DFT results

Pt₃SSe₅ (Cm, no. 8), free-standing 2D crystal, 1-layer slab / optB86b-vdW / calculated E_gap 1.35 eV
Rb₂O (R3̄m, no. 166), (101̄1)-oriented surface, 18.2 Å thin film / HSE06@PBE / calculated E_gap 1.55 eV
Nb₂SeS₃Br₄ (Cm, no. 8), free-standing 2D crystal, 1-layer slab / HSE06@PBE / calculated E_gap 2.29 eV
xenotime YPO4 (I41/amd), (110) surface, 12.2 Å film / PBEsol / calculated E_gap 4.94 eV; vs measured: bulk YPO4 (I41/amd): optical gap = 8.55 eV (powder, 7 K, exciton peak in VUV luminescence excitation spectrum)
zinc-blende GaAs (F-43m), (110) surface, 12.2 Å film / LDA / calculated E_gap 0.76 eV; vs measured: bulk GaAs (F-43m): band gap = 1.43 eV (bulk)
ZnWO₄ (C2/c, no. 15), free-standing 2D crystal, 3-layer slab / r2SCAN0 / calculated E_gap 5.66 eV
SiGe (Imm2, no. 44), (010)-oriented surface, 3.9 Å thick hydrogen-passivated film / HSE06@PBE / calculated E_gap 2.75 eV; vs measured: Si0.5Ge0.5 (alloy, amorphous): optical gap = 1.45 eV (film, hydrogenated a-Si,Ge:H, about 50 at.% Ge, glow discharge, Tauc plot)
layered hexagonal AlN, (101̄0)-oriented surface, 14.3 Å thin film / PBE / calculated E_gap 1.75 eV; vs measured: bulk AlN (P63mc): band gap = 5.9 eV
BiSb (R3m, no. 160), (112̄0)-oriented surface, 6.7 Å thin film / LAK / calculated E_gap 0.44 eV
monoclinic KO₃Cl (P2₁/m, no. 11), (010)-oriented surface, 5.6 Å thin film / PBEsol / calculated E_gap 5.54 eV; vs measured: bulk KO3Cl (P21/m): band gap = 8.0 eV (reflection and photoemission yield spectra)
orthorhombic ZnGeN2 (Pna21), (100) surface, 11.0 Å film / HSE06@PBE / calculated E_gap 2.24 eV; vs measured: bulk ZnGeN2 (Pna21): band gap = 3.4 eV (photoluminescence)
PbCl2-type BaBr₂, (001)-oriented surface, 14.8 Å thin film / PBEsol+D3(BJ) / calculated E_gap 4.73 eV
MoPt (Pmma, no. 51), (001)-oriented surface, 19.7 Å thin film / PBE+rVV10L / calculated E_gap 0.00 eV
TaAs, slab cut parallel to the (100) plane, thickness ≈ 9 Å / SCAN / calculated E_gap 0.00 eV
TaNbC2 (R-3m), (010) surface, 4.7 Å film / PBEsol / calculated E_gap 0.00 eV
AlB2-type MgB₂ / PW91 / calculated E_gap 0.00 eV; vs measured: band gap = 0 eV (a metal, no gap)
YSc₂InN₄ (I4̄m2, no. 119), (100)-oriented surface, 4.6 Å thin film / revTPSS / calculated E_gap 1.08 eV
cubic CeO₂ / r²SCAN / calculated E_gap 2.20 eV; vs measured: band gap = 3.2 eV (fluorite, single crystal, UV-visible absorption)
Nb₅Te₂S₂ (C2/m, no. 12) / LAK / calculated E_gap 0.00 eV
GeSb₂SeTe₃ (R3m, no. 160) / r²SCAN / calculated E_gap 0.36 eV
Hf2TiSe6 (C2/m), sheet, 2 layers / rev-vdW-DF2 / calculated E_gap 0.00 eV
Tl3TaS2Se2 (Fmm2) / PBE / calculated E_gap 2.03 eV
Ga₃InO₆ (P1, no. 1) / PBE / calculated E_gap 1.75 eV; vs measured: (In0.25Ga0.75)2O3 (alloy): band gap = 4.55 eV (film)
ZrHfO₄ (I4̄m2, no. 119) / PBE / calculated E_gap 4.04 eV
PbSnO₂ (P4mm, no. 99) / HSE06@PBE / calculated E_gap 1.23 eV
Zn₄S₃Se (Amm2, no. 38) / PBE / calculated E_gap 1.61 eV
Cd₃SeTe₂ (I4̄m2, no. 119), (100)-oriented surface, 6.8 Å thin film / HSE06@PBE / calculated E_gap 2.07 eV
Cu₂S, slab cut parallel to the (001) plane, ~8 Å thick, outermost Cu replaced by Li / HSE06 / calculated E_gap 1.59 eV
hexagonal LiO (P6₃/mmc, no. 194) / LDA / calculated E_gap 1.90 eV; vs measured: optical gap = 3.0 eV (powder, 295 K, UV/Vis diffuse reflectance)
Na2Te (Fm-3m) / PBE / calculated E_gap 2.12 eV
sulvanite Cu₃NbSe₄ / r2SCAN+D3(BJ)-ATM / calculated E_gap 1.53 eV; vs measured: optical gap = 2.17 eV (from a Tauc plot for direct transitions, at an unstated temperature, by diffuse reflectance, on a powder)
MgAg₂La (Fm3̄m, no. 225) / LDA / calculated E_gap 0.00 eV